Compound, Symmetry, System, experimental value, Method, Remark, Maximum zone-center phonon frequency (no LO-TO splitting) [cm-1]
β-gallium monoselenide, -, -, "highest zone-centre phonon 306.4 cm⁻¹ (hexagonal layered (beta), single crystal, Raman scattering)", PBE+D3(BJ), without LO-TO splitting, 304
theta-tantalum(III) nitride, "P-6m2, hexagonal", ε_biax = -1.5% in the (0001) plane, -, SevenNet-0 (machine-learned potential), without LO-TO splitting, 539
2H-copper indium oxide, -, "+1.6% (11-20) biaxial strain, out-of-plane dimension fixed", "unstrained CuInO2 (3-layer polytype, R-3m): highest zone-centre phonon 678 cm⁻¹ (powder, Raman)", PET-MAD-S 1.6+D3(BJ) (machine-learned potential), without LO-TO splitting, 680
orthorhombic CdInGaS₄, "P222, orthorhombic", -, -, MACE-MPA-0 (machine-learned potential), without LO-TO splitting, 308
rutile hafnium(IV) oxide, "P4₂/mnm, tetragonal", -, "HfO2 (monoclinic, P21/c): highest zone-centre phonon 774 cm⁻¹ (highest Raman-active mode, Raman spectroscopy)", PBEsol, without LO-TO splitting, 799
wurtzite zinc monosulfide, "P6₃mc, hexagonal", +2.25% axial strain in the [0001] direction, "unstrained ZnS (F-43m): highest zone-centre phonon 278 cm⁻¹ (at 16 K, by Raman scattering)", r²SCAN, without LO-TO splitting, 329
CsCl-type AuMg, -, -, -, r²SCAN, without LO-TO splitting, 199
orthorhombic In₃AsSb₂, "Imm2, orthorhombic", under an applied pressure of 1 GPa, -, PET-OMat-S (machine-learned potential), without LO-TO splitting, 203